{"formula": "AgIn2AsS2", "sg": "I-4m2", "xc": "G₀W₀@r2SCAN", "n-type Fermi surface complexity factor Nv*K* from G0W0": 0.9, "G0W0 electron effective mass along the lightest direction [mₑ]": 0.09, "electron effective mass m* from one-shot GW along the axis of largest mass [mₑ]": 0.11, "assured n-type complexity factor calculated with G0W0": 0.9, "assured electron density-of-states effective mass (G0W0) [mₑ]": 0.09}
{"formula": "Mg2CdZnSe4", "sg": "I-42m", "case": "Va_Se^0", "xc": "r²SCAN", "vacancy formation energy of the most electronegative element [eV]": 3.70, "ΔM_tot per vacancy [μ_B]": 0.00}
{"formula": "hafnon (HfSiO4)", "xc": "HSE", "optical dielectric constant": 3.53, "lowest optical phonon frequency ω_opt(Γ) [cm^-1]": 150, "top of the phonon spectrum at Γ with the LO–TO correction applied [cm^-1]": 1118, "lab value": "HfSiO4 (phase not stated): electronic permittivity = 3.8"}
{"formula": "Zn2SnO4", "sg": "R-3", "xc": "harmonic phonons in HSE06 (as a correction to r2SCAN's)", "highest zone-centre mode wavenumber from HSE06 neglecting LO/TO splitting [cm^-1]": 719, "minimum phonon frequency ω_min from the HSE06 hybrid functional (negative if imaginary, otherwise 0) [cm^-1]": -19, "lowest HSE06 optical phonon frequency at Γ (negative if imaginary) [cm^-1]": -19, "HSE06 frequency of the lowest cell-doubling zone-boundary mode (imaginary modes shown as negative) [cm^-1]": -13, "highest HSE06 phonon frequency [cm^-1]": 739, "lab value": "Zn2SnO4 (inverse spinel, Fd-3m): highest zone-centre phonon = 667 cm⁻¹ (ceramic, 300 K, Raman spectroscopy)"}
{"formula": "CsMgGaF6", "sg": "Imma", "xc": "r2SCAN+rVV10", "shear modulus [GPa]": 39, "Young's modulus of elasticity [GPa]": 98}
{"formula": "MgMoO4·H2O", "sg": "P-1", "xc": "r²SCAN", "V/N [Å³/atom]": 11.8, "lab value": "volume = 11.79 Å³/atom (diffraction)"}
{"formula": "Si2Se", "sg": "Pmmn", "xc": "HSE06+D3", "theoretical smallest direct gap [eV]": 0.15, "crystallographic density Dx [g/cm3]": 3.61, "ΔE vs. competing phases [meV per atom]": 148}
{"formula": "Li11TiP5", "sg": "Cm", "xc": "r²SCAN", "crystallographic density Dx [g/cm3]": 1.78, "ΔE vs. competing phases [meV per atom]": 19, "cohesive energy Ec [eV per atom]": 3.12}
{"formula": "Y3RuGe2", "sg": "Pnma", "xc": "r²SCAN", "smallest principal value of the plasma frequency tensor [eV]": 0.80, "highest Drude plasma frequency along any direction [eV]": 2.26, "ωp (E ∥ a) [eV]": 0.92, "plasma energy along the b direction [eV]": 2.26, "c-axis plasma energy ħω_p [eV]": 0.80, "square root of the Fermi-surface average of v_F² [10⁵ m/s]": 1.77}
{"formula": "Sr3Al3Ge2SbO14", "sg": "P321", "xc": "r²SCAN", "total magnetic moment per atom [μ_B/atom]": 0.00}
{"formula": "LiBeAs", "sg": "P4/nmm", "xc": "HSE", "largest principal value of the lattice thermal conductivity tensor at 300 K (HSE06, phonon BTE) [W/(m·K)]": 10.56}
{"formula": "InGeSe", "sg": "R-3m", "xc": "phonons at Γ and the response to a field (r2SCAN+rVV10)", "static dielectric constant used in AMSET": 11.5, "effective polar-optical-phonon (POP) energy [meV]": 24}
{"formula": "Sr2Nb2O7", "sg": "P-1", "xc": "HSE", "theoretical band gap Eg [eV]": 5.00, "lab value": "Sr2Nb2O7 (layered perovskite, Cmc21): band gap = 3.9 eV"}
{"formula": "MgHgSe2", "sg": "I-42d", "xc": "an optimally tuned hybrid (PBE-based)", "short-range HFX fraction αSR (tuned) [%]": 32.8, "quadratic spread of the Wannier function used to tune the functional [Å²]": 3.58}
{"formula": "Pt9In2Pb", "sg": "P4/mmm", "xc": "r²SCAN", "V/N [Å³/atom]": 16.5}
{"formula": "Ti4Mn2Si5", "sg": "Ibam", "xc": "r²SCAN", "shear modulus [GPa]": 121, "Young's modulus of elasticity [GPa]": 287}
{"formula": "Ti4ZnBi2", "sg": "I4/mcm", "xc": "r2SCAN+rVV10", "width of the energy window where the principal components of Re ε differ in sign [eV]": 0.00, "C*": 2, "CIELAB L*": 74.6, "a* (+ red, − green)": 0.00, "b* color value (+ yellow, − blue)": 2, "minimum principal-axis plasma energy ħω_p,min [eV]": 1.69}
{"formula": "LiHf4Te8", "sg": "C2/m", "xc": "r²SCAN", "square root of the Fermi-surface average of v_F² [10⁵ m/s]": 4.50, "ωp (E ∥ a) [eV]": 2.91, "plasma energy along the b direction [eV]": 2.91, "c-axis plasma energy ħω_p [eV]": 2.12}
{"formula": "Ti2WB2", "sg": "P4/mbm", "xc": "r²SCAN", "smallest principal value of the phonon-limited resistivity tensor at 300 K [uOhm cm]": 7.74}
{"formula": "Ca5Al2Bi6", "sg": "Pbam", "xc": "r2SCAN+rVV10", "smallest principal value of the plasma frequency tensor [eV]": 0.95, "highest Drude plasma frequency along any direction [eV]": 2.20, "ωp (E ∥ a) [eV]": 2.20, "plasma energy along the b direction [eV]": 0.95, "c-axis plasma energy ħω_p [eV]": 1.90, "square root of the Fermi-surface average of v_F² [10⁵ m/s]": 4.44}
{"formula": "BaZnGeSe4", "sg": "Ama2", "case": "temperature: 300, grain: 20", "xc": "HSE", "lattice thermal conductivity along the c axis at 300 K (BTE, HSE06) [W/(m·K)]": 1.81}
{"formula": "LuBiO3", "sg": "R3c", "xc": "r²SCAN", "theoretical Kane energy EP of the lowest direct interband transition [eV]": 1.52}
{"formula": "Zr4N", "sg": "Cmce", "xc": "r2SCAN+rVV10", "total magnetic moment per atom [μ_B/atom]": 0.00}
{"formula": "Pm2Mg3Hg3", "sg": "R3m", "xc": "r²SCAN", "r2SCAN plasma frequency [eV]": 4.22, "electrical resistivity of a square nanowire 8 nm wide at 300 K (r2SCAN) [uOhm cm]": 45.9, "phonon contribution to the resistivity at 77 K (Ziman formula, r2SCAN meta-GGA) [uOhm cm]": 5.30, "τ_Drude (300 K, r2SCAN) [fs]": 10.8, "phonon-limited (1/ρ)(dρ/dT) at T = 300 K from r2SCAN [% per K]": 0.346, "ratio of the resistivity along the least conductive direction to that along the most conductive": 1.14}